Simulation summary

CuNi₃O₄ in Cmmm, absolute temperature 600 K by r²SCAN+U → median free path (heat carriers) 28 nm, median speed (heat carriers) 3.3 km/s, median lifetime (heat carriers) 6.6 ps
MgNb₂O₆ in P2₁/c, absolute temperature 300 K by r2SCAN → cubic forces at classical thermal displacements percent of harmonic 14, four phonon percent of heat carrying phonons scattering 5, tunnelling percent of conductivity 10
SeS₂ in P1 by r²SCAN+rVV10 and r²SCAN (remark: signs depend on the cell's orientation) → piezoelectric strain coefficient (d21) -2.9 pC/N, piezoelectric strain coefficient (d22) 8.1 pC/N, piezoelectric strain coefficient (d23) -2.4 pC/N, piezoelectric strain coefficient (d24) -1.7 pC/N, piezoelectric strain coefficient (d25) -3.3 pC/N, piezoelectric strain coefficient (d26) 6.6 pC/N
CdBeTe₂ in Cm by r²SCAN+rVV10 (remark: without LO-TO splitting) → highest zone-center phonon 454 cm-1
SrLaMo₂O₈ in I4̄ by r²SCAN+U and HSE06 → static dielectric constant 13.3
ordered Hf₀.₅Ti₀.₅S₂ in P2/m by HSE06 + spin-orbit coupling → undoped carriers of each sign (600 K) 4.7e+15 per cm³, undoped carriers of each sign (900 K) 3.2e+17 per cm³
tetragonal BaNi2As2 in I4/mmm by r2SCAN → highest phonon frequency 245 cm-1, mean phonon frequency 142 cm-1, Debye temperature of the mean phonon frequency 272 K, widest phonon gap 0 cm-1, zero point energy 26.3 meV/atom, isochoric specific heat at 298 K 0.294 J/(g K) [measured: BaNi2As2 (C2/m): Debye temperature 211 K]
half-Heusler LiGaSi by r2SCAN → isochoric specific heat at 298 K 0.621 J/(g K)
Sr₂AlO₃F in P4/nmm, absolute temperature 300 K by r2SCAN → median speed (heat carriers along the worst direction) 2.4 km/s, median lifetime (heat carriers along the worst direction) 16 ps
ZnWN₂ in P6₃/mmc, absolute temperature 600 K by r2SCAN → median speed (heat carriers along the best direction) 2.2 km/s, median lifetime (heat carriers along the best direction) 2.5 ps
CaRu₂P₂ in I4/mmm by r2SCAN → resistivity rise at 300 K 0.38 % per K, resistivity at 77 K 2.8 μΩ cm, resistivity of 8nm wire along best of three axes at 300 K 33 μΩ cm, current weighted mean free path at 300 K 10 nm, Drude lifetime at 300 K 14 fs, electronic thermal conductivity by Wiedemann Franz at 300 K 38 W/(m K)
AgCd₂AlSe₄ in I4̄2m by r²SCAN+rVV10 → highest phonon frequency 371 cm-1, highest longitudinal phonon frequency at gamma 371 cm-1, mean phonon frequency 148 cm-1, Debye temperature of the mean phonon frequency 284 K, widest phonon gap 124 cm-1, zero point energy 27.5 meV/atom
MnVSbO₆ in Pbcn, absolute temperature 600 K by r²SCAN+U → lattice thermal conductivity (a) 3.9 W/(m K), lattice thermal conductivity (b) 2.3 W/(m K), lattice thermal conductivity (c) 5.6 W/(m K)
Na₃Eu(CO₃)₃ in Ama2 by r2SCAN → highest phonon frequency 1582 cm-1, highest longitudinal phonon frequency at gamma 1582 cm-1, mean phonon frequency 506 cm-1, Debye temperature of the mean phonon frequency 972 K, widest phonon gap 328 cm-1, zero point energy 94.2 meV/atom
ThWO₄(TeO₃) in P2₁/c, absolute temperature 300 K by r2SCAN → median free path (heat carriers) 6.2 nm, median speed (heat carriers) 1.8 km/s, median lifetime (heat carriers) 4.4 ps
LaYIrO₆ in P3̄1c by r²SCAN and HSE06 → strongest infrared line 531 cm-1, strongest infrared line's intensity 2752 km/mol, total infrared intensity 11794 km/mol, highest polar longitudinal frequency 706 cm-1